When unstrained AlSb (zincblende, F-43m) is measured, the band gap is 1.6 eV (0 K). When wurtzite AlSb [P63mc] (-2.25% biaxial strain in the (0001) plane, other dimensions held) is calculated with HSE06, the computed band gap is 1.57 eV. We ran HSE06 on HfNb2Mo3 [Amm2, No. 38] and found that its computed band gap is 0.00 eV. When ScCoFeGe2 [I-4m2, No. 119] (-1.5% biaxial strain in the (001) plane) is calculated with HSE06, the computed band gap is 0.00 eV. When RbCd4P2Sb [R-3m, No. 166] (on the lattice of RbCd4P2As) is calculated with HSE06, the computed band gap is 0.48 eV. We ran r²SCAN on In2Al2PBi3 [P-4m2, No. 115] and found that its computed band gap is 0.00 eV. When Hf2ZrS2Se4 [C2/m, No. 12] (-3% biaxial strain in the (001) plane, other dimensions held) is calculated with DD-RSH-CAM, the computed band gap is 0.91 eV. We ran HSE06 on MoTeSe [Cm] and found that its computed band gap is 1.31 eV. We ran HSE12s on LuIr [P6_3/mmc, No. 194] (+2.4% uniaxial strain along [0001], other dimensions held) and found that its computed band gap is 0.00 eV. We ran HSE06+D3(BJ) on Ti3S3Se2Te [R3, No. 146] (on the lattice of Hf3S3Se2Te) and found that its computed band gap is 0.69 eV. When O3-NaCoO2 [R-3m, No. 166] (-2% biaxial strain in the (0001) plane) is calculated with r²SCAN, the computed band gap is 1.82 eV. As measured, unstrained ZnS (F-43m) has a band gap of 3.7 eV (295 K, optical transmission). When ZnS [P3m1, No. 156] (-1% biaxial strain in the (11-20) plane) is calculated with HSEsol, the computed band gap is 3.27 eV. Experimentally, unstrained HfSe2 (CdI2 type, P-3m1) has a band gap of 1.13 eV (indirect, optical absorption). We ran HSE06+D3 on HfSe2 [R-3m, No. 166] (+1.5% biaxial strain in the (0001) plane) (remark: doubtful: two programs disagree under rev-vdW-DF2) and found that its computed band gap is 1.27 eV.